Compound	Symmetry	System	Functional	Remark	Calculated band gap [eV]	measured
tetragonal Ni1 Ru1 Si2	No. 123	(110) face, 8.2 Å thick layer	DFT (PBEsol)	-	0.00	-
orthorhombic La1 O4 Sb1	No. 60	(010) face, 19.4 Å thick layer	HSE06@PBE	-	4.42	-
orthorhombic B4 Hf1 Sc1	No. 71	-	DFT (r2SCAN)	-	0.00	-
Co2NiFe	P4/mmm	-	DFT (LDA)	-	0.00	-
pyrite-type ZnSe₂	-	(110) face, 6.6 Å thick layer	PBE0@PBE	-	2.40	-
O2 Si1	-	slab cut parallel to the (0001) plane, thickness of about 7 Å, with substitution of the outermost O by S	DFT (PBEsol)	-	2.86	-
Ag2TaNbO6	R-3	(11-20) surface, 8.2 Å film	DFT (PBEsol)	-	1.69	-
rhombohedral Bi2 Ge1 Te4	No. 166	free-standing 2D crystal, 2 layers thick	hybrid DFT (HSE06)	-	1.10	bulk Bi2 Ge1 Te4 (R-3m): band gap = 0.2 eV (0 K)
alpha-PtO₂	No. 164	free-standing 2D crystal, 2 layers thick	HSE06@PBE	-	3.05	PtO2 (P-3m1): band gap = 1.8 eV (nanostructure, quoted from Jin et al.)
rhombohedral Bi1 Sb1 Se1 Te2	No. 160	free-standing 2D crystal, 3 layers thick	HSE06@PBE	-	0.49	-
trigonal ordered CdS₀.₇₅Se₀.₂₅	No. 156	-	PBE0@PBE	-	2.35	-
orthorhombic ordered Cd₀.₂Zn₀.₈S₀.₂Se₀.₈	No. 44	(100) face, 6.0 Å thick layer	RPBE	-	2.08	-
tetragonal Fe1 Pd1 Si2 Zr1	No. 119	(100) face, 7.7 Å thick layer	DFT (PBEsol)	doubtful	0.00	-
ordered Hf₀.₅Zr₀.₅O₂	-	slab cut parallel to the (010) plane, thickness: approx. 10 Å, indexing: ordered cell, substitution: Se for outermost O	HSE06@PBE	-	3.09	-
Bi1 Ge1 Sb1 Se3 Te1	-	free-standing 2D crystal	HSE06@PBE	-	1.37	-
diamond cubic Si	No. 227	(111) face, slab thickness 18.9 Å, H-passivated	DFT (PBEsol)	-	0.71	bulk Si (diamond cubic, Fd-3m): band gap = 1.1 eV